First-principles data

Task: estimate the PBEsol result for TiMoCo₆ (space group P-6m2) (-1% (0001) biaxial strain).
Answer: calculated band gap 0.0 eV

Task: estimate the AM05 result for Ge₄RuP₄ (space group P1) (remark: doubtful: it includes the strain energy of another functional's geometry).
Answer: formation energy per atom -0.3 eV atom⁻¹

Task: estimate the LDA result for BaTlO₃ (space group Pm-3m).
Answer: density of electronic states g(E) within roughly 0.2 eV on either side of the Fermi level 0.298 states/eV per atom, G_H 57.02 GPa, E_VRH 148.2 GPa, C11 229.5 GPa, C12 70.15 GPa and C44 45.46 GPa

Task: estimate the HSE06 result for ZrNbCoSi2 (space group I-4m2).
Answer: calculated band gap 0.0 eV

Task: estimate the N12 result for BaCF (space group C2/m).
Answer: electron band mass 0.95 m₀

Q: What does r²SCAN give for IrWO₄ (space group I4₁md) (+1.6% strain along the [100] axis, no transverse cell relaxation)?
A: The density of electronic states g(E) within roughly 0.4 eV on either side of the Fermi level is 0.472 states/eV per atom and the σ_uniaxial (tensile > 0) is 7.156 GPa.

Q: What does SCAN give for InGa4P2As3 (space group Imm2)?
A: The atomic volume is 23 Å³ per atom.

Task: estimate the HSE06 result for SbN₃ (space group R3).
Answer: calculated lowest direct band-gap energy E_dir 1.717 eV

Q: What does SCAN0 give for Ac₂SiCl₂ (space group P-3m1)?
A: The calculated lowest direct band-gap energy E_dir is 1.873 eV.

Q: What does PBEsol+DMFT give for Mg₂NiGaO₆ (space group R3) (+0.5% (0001) biaxial strain)?
A: The calculated band gap is 0.0 eV.

Task: estimate the HSE06 result for SrO₃ (space group P-42₁m).
Answer: mass density 4.485 g cm⁻³, average nearest-neighbour interatomic distance 1.722 Å, a 5.394 Å, lattice parameter c 3.451 Å and average first-shell bond length around the O site 1.436 Å

Q: What does MS-B86bl give for TaRu₇ (space group Fm-3m)?
A: The calculated band gap is 0.0 eV.

Q: What does MACE-MPA-0 (machine-learned potential) give for In₄BiAs₂Sb (space group C2)?
A: The G_H is 15.20 GPa, the E_VRH is 40.83 GPa, the ω_max(Γ) of the simulation cell is 191.0 cm^-1, the relative energy E_rel (reference: P-4m2 ordering) is 1.506 meV per atom, the Poisson's ratio (Voigt–Reuss–Hill average) is 0.343 and the isotropic aggregate V_P is 3.323 km/s.

Task: estimate the PBEsol result for RhCu₅ (space group Cmmm).
Answer: formation energy per atom 0.0 eV atom⁻¹

Q: What does HSE12 give for SrPb₂Te₃ (space group P-3m1)?
A: The bulk modulus B_0 is 40 GPa.

Task: estimate the r²SCAN result for LaScAg2Cd2As4 (space group P3m1).
Answer: hole effective mass m_h* harmonically averaged over directions 0.160 m₀

Q: What does HSE06 give for Ti₂In₃ (space group P4/m)?
A: The bulk modulus B_0 is 98 GPa.

In the lab, unstrained Al2Cu (Al2Cu type, I4/mcm) shows a band gap of 0 eV (a metal, no gap).
Task: estimate the r2SCAN+D3(BJ) result for theta-Al₂Cu (space group I4/mcm) (+1.2% (100) biaxial strain).
Answer: calculated band gap 0.0 eV

Task: estimate the PBEsol result for ordered In₀.₆Al₀.₄P (space group C2/m).
Answer: formation energy per atom -0.1 eV atom⁻¹

Q: What does r²SCAN give for ScLuAl₂O₆ (space group P-3m1) (remark: doubtful)?
A: The electron band mass is 0.42 m₀.

Q: What does PET-OMAD-S (machine-learned potential) give for Ba₃In₂Ge₄ (space group C2/m) (remark: without LO-TO splitting)?
A: The ω_max(Γ) is 189 cm^-1.

In the lab, N2 (solid) at ambient pressure shows a refractive index of 1.22 (at 488 nm, 60 K).
Task: estimate the TASK result for N (space group Immm) (P = 3 GPa).
Answer: energy at which optical absorption first reaches 10 per micrometre 8.904 eV, reflectance at 589 nm 3.395 %, n(589 nm) 1.452, extinction coefficient κ (λ = 589 nm) 0.000, n(193 nm) 1.577 and extinction coefficient κ (λ = 193 nm) 0.000

Q: What does M06-2X give for Sr2AlNbO6 (space group Fm-3m)?
A: The calculated band gap is 8.0 eV.

Q: What does PET-MAD-S 1.6 (machine-learned potential) give for ordered HgS₀.₅Se₀.₂₅Te₀.₂₅ (space group I-42m)?
A: The C44 is 19.58 GPa, the Poisson's ratio (Voigt–Reuss–Hill average) is 0.375, the isotropic aggregate V_P is 2.937 km/s, the transverse wave speed c_T in a polycrystalline solid is 1.315 km/s and the elastic Debye temperature θ_D is 143.3 K.

Q: What does vdW-DF-C09 give for Sr3SiO (space group Pm-3m) (on the lattice of Ca3SiO)?
A: The density of electronic states g(E) within roughly 0.2 eV on either side of the Fermi level is 0.044 states/eV per atom.

Q: What does PBEsol give for ordered HfRhGa₀.₅Al₀.₅ (space group P-6m2)?
A: The bulk modulus B_0 is 159 GPa.

Task: estimate the evGW@r2SCAN result for LiICl₂ (space group P6₃/mmc).
Answer: calculated band gap 4.1 eV

Q: What does mTASK give for RuAl₃Co₂ (space group P3m1)?
A: The density of electronic states g(E) within roughly 0.2 eV on either side of the Fermi level is 0.543 states/eV per atom, the spin polarisation in the vicinity of the Fermi level is -44.26 % and the max. atomic spin moment m_s is 2.220 Bohr magnetons.

When BaLa2MnS5 (I4/mcm) is measured, the ordered moment is 4.21 μB (for Mn, at 7 K, by neutron diffraction, on a powder).
Q: What does SOGGA give for BaLa₂MnS₅ (space group I4/mcm) ((101)-layered antiferromagnetic order)?
A: The max. atomic spin moment m_s is 3.950 Bohr magnetons.

Task: estimate the r²SCAN result for Pb2CdHgSe4 (space group I-42m).
Answer: atomic volume 34 Å³ per atom

Task: estimate the PET-OMat-S (machine-learned potential) result for Y₃Ru₂Au (space group P4/mmm).
Answer: bulk modulus B_0 98 GPa

Q: What does PBEsol+DMFT give for ordered Mg₀.₅Zn₀.₅MoAs₂ (space group P-3m1)?
A: The largest long-lived d-shell local moment in the paramagnetic state is 0.132 Bohr magnetons, the largest unscreened (instantaneous) d-shell local moment is 1.796 Bohr magnetons and the quasiparticle mass enhancement factor m*/m_b is 1.170.